When Pt2Te3 (space group R-3m, rhombohedral) is calculated with DFT-LDA, the G-modulus is 42 GPa and the E is 108 GPa.
We ran r²SCAN on Ag5Al3 (space group Amm2, orthorhombic) and found that its magnetization M is 0.00 μB/atom.
We ran r²SCAN on rock-salt lutetium monotelluride and found that its atomic volume is 27.3 Å³ per atom. Measurements on LuTe (Fm-3m) find a volume of 26.48 Å³/atom (diffraction).
We ran HSE on LuTiSbO6 (space group P312, trigonal) and found that its calculated Eg is 4.67 eV.
When Ti5Mo3 (space group C2/m, monoclinic) (wavelength: 555, thickness: 200) is calculated with r2SCAN, for the best-conducting or the mean polarisation (remark: above a zero of ε1 at 1.57 eV that is too damped to count), the lowest plasmon excitation energy (polarization-averaged or polarized along the best-conducting direction) is 10.71 eV.
We ran HSE06+D3 on Bi2SbTe3 (space group P-3m1) and found that its atomic volume is 31.7 Å³ per atom.
When Mn2ScO5 (space group Cmcm, orthorhombic) is calculated with r²SCAN, the ΔHf is -2.58 eV/atom.
When Bi4GeTe7 (space group P-3m1, trigonal) is calculated with optB86b-vdW, the magnetization M is 0.00 μB/atom.
When half-Heusler MnAuSn is calculated with r²SCAN, the G-modulus is 29 GPa and the E is 78 GPa.
When Ga2Se5 (space group C2/c, monoclinic) is calculated with r²SCAN, the crystallographic density Dx is 4.74 g/cm3, the energy relative to competing phases is 24 meV per atom and the cohesive energy per atom is 3.10 eV/atom.
We ran AMSET without the carriers' screening of phonons (r2SCAN's bands fitted to HSE06's, with spin-orbit coupling) on cadmium metastannate (space group Pnma, orthorhombic) and found that its μn at 900 K from AMSET is 20 cm²/Vs, its maximum n-type power factor at 900 K (AMSET) is 2.3 μW/(cm K²), its Seebeck coefficient calculated with AMSET at 900 K and an electron concentration of 10¹⁹ cm⁻³ is -236 μV/K, its peak n-type ZT at 900 K with an assumed lattice thermal conductivity is 0.17, its second-best-axis μn at 900 K computed with AMSET is 20 cm²/Vs and its polar optical phonon scattering rate of electrons in the pure crystal at 900 K is 379.6 per ps.
We ran HSE on Li2BaSnTe4 (space group I-42m, tetragonal) and found that its atomic volume is 33.7 Å³ per atom.
We ran rev-vdW-DF2 on CuBSeS (space group Cc, monoclinic) and found that its crystallographic density Dx is 4.95 g/cm3 and its energy relative to competing phases is 37 meV per atom.
When Sc12Co6Al (space group Im-3, cubic) is calculated with r²SCAN, the calculated Eg is 0.00 eV.
When Heusler Ni2CuSn is calculated with r²SCAN, the crystallographic density Dx is 9.61 g/cm3, the energy relative to competing phases is 39 meV per atom, the cohesive energy per atom is 4.21 eV/atom and the DOS at the Fermi level is 0.51 per eV per atom.
When TbCoGa5 (space group P4/mmm) is calculated with r²SCAN (remark: 4f levels left out), the calculated Eg is 0.00 eV.
We ran AMSET without the carriers' screening of phonons (r2SCAN's bands fitted to HSE06's, with spin-orbit coupling) on Bi3InTe6 (space group R3m, rhombohedral) and found that its AMSET hole drift mobility at T = 600 K is 56 cm²/Vs, its p-type PF_max (AMSET, 600 K) is 4.3 μW/(cm K²), its Seebeck coefficient calculated with AMSET at 600 K and a hole concentration of 10¹⁹ cm⁻³ is 78 μV/K, its p-type zT_max at 600 K for an assumed κ_lat is 0.16, its AMSET-calculated p-type mobility at 600 K along the axis with the second-highest mobility is 65 cm²/Vs and its intrinsic hole–polar-phonon scattering rate at 600 K is 98.5 per ps.
When Sr3Ga3N5 (space group P-1, triclinic) is calculated with Boltzmann equation in the hybrid HSE06, the off-diagonal share of the lattice thermal conductivity at 300 K in an HSE06 BTE calculation is 10.00 %, the κph anisotropy ratio (max/min, 300 K, HSE06-BTE) is 1.35, the HSE06 lattice thermal conductivity along the least conductive direction at 300 K is 3.13 W/mK, the mean frequency-normalised phonon linewidth at 300 K from HSE06 Boltzmann transport is 2.03 % and the mean phonon thermal conductivity at 300 K from Boltzmann transport with the HSE06 hybrid functional is 3.53 W/mK.
We ran HSE on YAs3S6 (space group R-3, rhombohedral) and found that its calculated Eg is 2.51 eV.
We ran r2SCAN+U on Mg2Ti3O8 (space group P63mc) and found that its magnetization M is 0.00 μB/atom.
When Ti3Si4 (space group Cmcm, orthorhombic) is calculated with r²SCAN, the crystallographic density Dx is 4.15 g/cm3, the energy relative to competing phases is 105 meV per atom, the cohesive energy per atom is 5.26 eV/atom and the DOS at the Fermi level is 0.48 per eV per atom.
We ran r²SCAN on BaTb2Te4 (space group Pnma) and found that its atomic volume is 36.1 Å³ per atom. Experiment gives it a volume of 35.22 Å³/atom (diffraction).
We ran MPB, on r2SCAN with the gap of HSE06 on LaTaN3 (space group P21/c) (remark: the shortest wavelength that was tried) and found that its shortest anomalous-dispersion wavelength λ_min of a waveguide is 961 nm.
We ran HSE on ZnInAsTe (space group Pmn21) and found that its magnetization M is 0.00 μB/atom.